anisotropic Eliashberg theory in PBEsol run on PdAu2 (Immm, no. 71) finished: Tc obtained by solving the anisotropic Eliashberg equations = 0.0 K
anisotropic Eliashberg theory in PBEsol run on Li2PtAl (F-43m) finished: Tc obtained by solving the anisotropic Eliashberg equations = 0.1 K
anisotropic Eliashberg theory in PBEsol run on ThSn (Fm-3m) finished: Tc obtained by solving the anisotropic Eliashberg equations = 0.0 K
anisotropic Eliashberg theory in PBEsol run on LaIrGe (I41md, no. 109) finished: Tc obtained by solving the anisotropic Eliashberg equations = 2.7 K [experimental value: superconducting temperature 1.64 K (tI12 (LaPtSi))]
anisotropic Eliashberg theory in PBEsol run on PdBeAs (F-43m, no. 216) finished: Tc obtained by solving the anisotropic Eliashberg equations = 7.2 K
anisotropic Eliashberg theory in PBEsol run on Ra2PtAu (Amm2, no. 38) finished: Tc obtained by solving the anisotropic Eliashberg equations = 0.0 K
anisotropic Eliashberg theory in PBEsol run on YTaC2 (R-3m) finished: Tc obtained by solving the anisotropic Eliashberg equations = 0.0 K
anisotropic Eliashberg theory in PBEsol run on B19 MoRh (Pmma) finished: Tc obtained by solving the anisotropic Eliashberg equations = 2.1 K [experimental value: MoRh (phase not stated): superconducting temperature 1.97 K]
anisotropic Eliashberg theory in PBEsol run on ThCr2Si2-type BaRh2As2 finished: Tc obtained by solving the anisotropic Eliashberg equations = 1.0 K
anisotropic Eliashberg theory in PBEsol run on ThAuSi (I41md, no. 109) finished: Tc obtained by solving the anisotropic Eliashberg equations = 3.1 K
anisotropic Eliashberg theory in PBEsol run on La2NBr (P63/mmc, no. 194) finished: Tc obtained by solving the anisotropic Eliashberg equations = 0.0 K
anisotropic Eliashberg theory in PBEsol run on copper ditelluride (CuTe2) (Pnnm, no. 58) finished: Tc obtained by solving the anisotropic Eliashberg equations = 1.7 K [experimental value: CuTe2 (Pa-3): superconducting temperature 1.3 K (roughly, by transport and specific heat, on a single crystal)]
anisotropic Eliashberg theory in PBEsol run on La2BeN2 (I4/mmm) finished: Tc obtained by solving the anisotropic Eliashberg equations = 12.6 K
anisotropic Eliashberg theory in PBEsol run on SrCuGe3 (I4mm, no. 107) finished: Tc obtained by solving the anisotropic Eliashberg equations = 0.2 K
anisotropic Eliashberg theory in PBEsol run on CaCu2 (Imma) finished: Tc obtained by solving the anisotropic Eliashberg equations = 0.0 K
anisotropic Eliashberg theory in PBEsol run on D022 titanium trialuminide (I4/mmm, no. 139) finished: Tc obtained by solving the anisotropic Eliashberg equations = 0.0 K